[PET-OMAD-S (machine-learned potential)] AlRu₂W [Fm-3m] (remark: without LO-TO splitting): highest phonon wavenumber at q = 0 (without LO–TO splitting) = 306 cm-1
[r2SCAN] CsCl-type AuLu: cell volume per atom = 21.5 A^3/atom; vs expt.: volume = 21.35 Å³/atom (diffraction)
[PBEsol] NiAgRh2 [I4/mmm], on the lattice of NiAgCu2: magnetic moment per atom = 0.00 Bohr magnetons per atom
[PBEsol] zinc-blende GaP: calculated smallest valence-to-conduction band gap at the same k-point = 1.786 eV; vs expt.: smallest direct gap = 2.78 eV (zincblende, 300 K, at zone centre)
[PBE] antifluorite Na₂Te: cell volume per atom = 32.7 A^3/atom; vs expt.: volume = 32.60 Å³/atom (diffraction)
[PBEsol] MoNbTa [I4mm], lattice fixed to that of TaWMo: bulk resistivity × MFP, basal plane = 5.362 10⁻¹⁶ Ω m², ρ_0λ along c = 7.701 10⁻¹⁶ Ω m²
[MACE-MPA-0 (machine-learned potential)] C₂SiZr [P3m1]: Hill shear modulus = 28.31 GPa, E_Hill = 79.76 GPa, single-crystal elastic constant C11 = 205.1 GPa, single-crystal elastic constant C12 = 112.5 GPa, single-crystal elastic constant C13 = 109.0 GPa, single-crystal elastic constant C33 = 240.8 GPa
[PET-OMAD-S (machine-learned potential)] Heusler InMgNi₂: K_0 = 114 GPa